Task: estimate the PBEsol result for BaPdSi [P213].
Answer: volume per atom 24 Å³/atom

Task: estimate the r²SCAN result for intermetallic PdNi₂Sn₄ [P1̄, No. 2].
Answer: volume per atom 19 Å³/atom

Task: estimate the PBEsol result for V5Al [Cmmm].
Answer: volume per atom 13 Å³/atom

Task: estimate the r²SCAN result for lead(II) selenide (PbSe) [P6₃/mmc, No. 194].
Answer: volume per atom 30 Å³/atom
Experiment gives PbSe (Fm-3m) a volume of 28.45 Å³/atom (120 K, diffraction).

Q: What does vdW-DF3-opt2 give for Sc₂SbAsO₈ [P1̄, No. 2]?
A: The volume per atom is 11 Å³/atom.

Task: estimate the PBEsol result for MgCd₂SSe₂ [Cmc2₁, No. 36].
Answer: volume per atom 26 Å³/atom

Q: What does PBEsol give for intermetallic WRhPt [I4mm, No. 107]?
A: The volume per atom is 15 Å³/atom.

Q: What does r²SCAN give for LaYMn2Al6 [Fm-3m]?
A: The volume per atom is 19 Å³/atom.

Q: What does SevenNet-0+D3(BJ) (machine-learned potential) give for cesium rubidium osmium oxide (CsRbOsO₄) [I4̄, No. 82] (remark: doubtful: it relaxed to a cell whose proportions differ from the given one's by over 8%)?
A: The volume per atom is 29 Å³/atom.

Q: What does HSE06 give for intermetallic LaPt₄Ga₆ [P6̄m2, No. 187]?
A: The volume per atom is 17 Å³/atom.

Q: What does PET-OMAD-S (machine-learned potential) give for Cd₂Hg₂MgZn₅Se₁₀ [Pm, No. 6]?
A: The volume per atom is 25 Å³/atom.

Q: What does PBEsol give for Ag₂SiS₃ [Cmc2₁, No. 36]?
A: The volume per atom is 21 Å³/atom.

Task: estimate the r²SCAN result for trilithium arsenide (Li₃As) [P6₃/mmc, No. 194].
Answer: volume per atom 16 Å³/atom
In experiments on Li3As (P63/mmc), the volume is 16.27 Å³/atom (diffraction).

Q: What does r²SCAN give for Ca2AgN [Cmcm]?
A: The volume per atom is 20 Å³/atom.

Q: What does PET-MAD-S 1.6 (machine-learned potential) give for Ge₅Si₂C [Cmm2, No. 35]?
A: The volume per atom is 19 Å³/atom.

Task: estimate the r²SCAN result for AgNiS2 [P63/mmc].
Answer: volume per atom 17 Å³/atom

Task: estimate the PBEsol result for strontium yttrium gold selenide (SrYAuSe₃) [P2₁/m, No. 11].
Answer: volume per atom 25 Å³/atom

Q: What does r²SCAN give for Al₄NPAs₂ [Pmm2, No. 25]?
A: The volume per atom is 18 Å³/atom.

Task: estimate the MS2 result for Pb2Sn2SeSTe2 [Pmm2].
Answer: volume per atom 29 Å³/atom

Q: What does PBEsol give for intermetallic Mg₃ZnLa₄Sn₄ [C2/m, No. 12] (remark: doubtful: it relaxed to a cell whose proportions differ from the given one's by over 8%)?
A: The volume per atom is 27 Å³/atom.

Q: What does PBEsol give for Hg₅SeTe₄ [Cm, No. 8] (remark: doubtful: it relaxed to a cell whose proportions differ from the given one's by over 8%)?
A: The volume per atom is 33 Å³/atom.

Task: estimate the MACE-MPA-0 (machine-learned potential) result for intermetallic MgPtIn [I4mm, No. 107].
Answer: volume per atom 19 Å³/atom

Task: estimate the PBEsol result for Ga3BN2P2 [P3m1].
Answer: volume per atom 14 Å³/atom

Q: What does r²SCAN give for intermetallic LaGa₄Al [Cmcm, No. 63]?
A: The volume per atom is 20 Å³/atom.